{"compound": "PtZn3", "space_group": "Pmmn", "system": "(100) surface, 6.5 Å film", "method": "hybrid DFT (HSE06)", "remark": "doubtful", "work function [eV]": 4.64}
{"compound": "Cu7 Pd2(11-20) surface", "space_group": "#162", "system": "slab thickness = 9.0 Å", "method": "BEEF-vdW", "work function [eV]": 4.84}
{"compound": "Ba4 In1 Zn2(10-11) surface", "space_group": "#166", "system": "slab thickness = 9.8 Å", "method": "r2SCAN+SOC", "work function [eV]": 2.16}
{"compound": "Ga2 Pd1 Ru1", "system": "(110) slab, around 9 angstroms thick, outermost gallium swapped out for tin", "method": "rev-vdW-DF2", "work function [eV]": 4.41}
{"compound": "Ga3 Rh1 Sc4", "system": "(110) slab, around 9 angstroms thick, outermost gallium swapped out for tin", "method": "hybrid DFT (HSE06)", "work function [eV]": 4.20}
{"compound": "Al1 Ir1 Rh1 Zn1(110) surface", "space_group": "#216", "system": "slab thickness = 10.5 Å", "method": "r2SCAN+SOC", "work function [eV]": 4.85}
{"compound": "Ba2Pt", "system": "(11-20) film, about 9 Å thick, with Cu for the outermost Pt", "method": "vdW-DF3-opt2", "work function [eV]": 2.70}
{"compound": "Ag8 Al1(100) surface", "space_group": "#139", "system": "slab thickness = 4.3 Å", "method": "AM05", "remark": "doubtful", "work function [eV]": 3.98}
{"compound": "La2 P1 Te1(11-20) surface", "space_group": "#160", "system": "slab thickness = 12.7 Å", "method": "r2SCAN+SOC", "work function [eV]": 2.74}
{"compound": "Ba4 I4 Po1(001) surface", "space_group": "#12", "system": "slab thickness = 10.4 Å", "method": "rev-vdW-DF2", "work function [eV]": 2.71}
{"compound": "Al1 Cu2 Pt1(100) surface", "space_group": "#119", "system": "slab thickness = 7.5 Å", "method": "HISS", "work function [eV]": 4.60}
{"compound": "As4 Nb5 Pd4", "system": "(110) slab, around 7 angstroms thick, outermost palladium swapped out for nickel", "method": "DFT-PBEsol", "work function [eV]": 4.28}
{"compound": "linzhiite (iron disilicide)", "system": "(001) slab, slab thickness = 5.1 Å", "method": "optB88-vdW", "work function [eV]": 5.42, "experiment": "FeSi2 (Cmce): work function 4.7 eV (film, ultraviolet photoelectron spectroscopy)"}
{"compound": "As2 Gd1 Ni4(100) surface", "space_group": "#136", "system": "slab thickness = 14.4 Å", "method": "DFT-PBEsol", "work function [eV]": 4.63}
{"compound": "Ba1 Ga2 Si2(100) surface", "space_group": "#63", "system": "slab thickness = 8.5 Å", "method": "DFT-PBEsol", "work function [eV]": 3.53}
{"compound": "VW4Si10", "space_group": "Fmmm", "system": "(010) surface, 7.8 Å film", "method": "N12", "work function [eV]": 4.21}